First-principles data

Compound & Symmetry & Case & Theory & Result & expt. \\
\hline
ScZnInO4 & R3m & - & PBE & lattice constant a 3.437 Å; lattice constant c 26.86 Å; density 5.241 g/cm³; mean distance to the nearest neighbour 2.055 Å; shortest distance between two atoms 1.985 Å & - \\
CdB4Sn & Pmmm & - & r²SCAN & lattice constant a 3.153 Å; lattice constant b 4.076 Å; lattice constant c 5.453 Å & - \\
ZnCdGeSiO6 & #146 & Ga_Si center, on 1 of 4 sublattice sites & r²SCAN & lattice constant a 4.994 Å; lattice constant c 14.38 Å; mean distance from the doped site to its 6 nearest neighbours 1.975 Å; change in volume per atom 1.327 % & - \\
TaNbP2 & #7 & Se_P center (site 2 of 2), on 1 of 16 sublattice sites & r²SCAN & lattice constant a 4.724 Å; lattice constant b 4.725 Å; lattice constant c 6.183 Å; mean distance from the doped site to its 6 nearest neighbours 2.592 Å; change in volume per atom 0.628 % & - \\
Pd & Fm-3m & - & PBE & lattice constant a 3.943 Å & a = 3.891 Å \\
ZrTiSi2 & #31 & - & PBEsol & lattice constant a 3.699 Å; lattice constant b 6.697 Å; lattice constant c 5.138 Å; density 5.095 g/cm³; mean distance to the nearest neighbour 2.524 Å; shortest distance between two atoms 2.425 Å & - \\
SiSn & P3m1 & - & PBEsol & lattice constant a 4.201 Å; lattice constant c 10.48 Å & - \\
α-trisilicon tetranitride & - & Bi_Si center (site 2 of 2), on 1 of 12 sublattice sites & PBEsol & lattice constant a 7.980 Å; lattice constant c 5.698 Å; mean distance from the doped site to its 4 nearest neighbours 2.124 Å; change in volume per atom 6.103 % & - \\
MgZn5O6 & #156 & F_O center (site 2 of 6), on 1 of 18 sublattice sites & PBE & lattice constant a 3.308 Å; lattice constant c 15.95 Å; mean distance from the doped site to its 4 nearest neighbours 2.227 Å; change in volume per atom 1.792 % & - \\
YScAlN3 & #156 & O_N center (next to 3 Al and 3 Sc), on 1 of 12 sublattice sites & PBE & lattice constant a 3.194 Å; lattice constant c 7.812 Å; mean distance from the doped site to its 6 nearest neighbours 2.271 Å; change in volume per atom -0.415 % & - \\
Li5AgCl6 & #164 & - & PBEsol & lattice constant a 3.614 Å; lattice constant c 17.98 Å & - \\
YAgTe2 & #113 & - & PBEsol & lattice constant a 6.923 Å; lattice constant c 4.702 Å; density 6.660 g/cm³; mean distance to the nearest neighbour 2.887 Å; shortest distance between two atoms 2.861 Å & a = 7.149, c = 4.593 Å (low-temperature tetragonal, powder XRD), density = 6.45 g/cm³ (tetragonal, AgGdTe2 type, X-ray) \\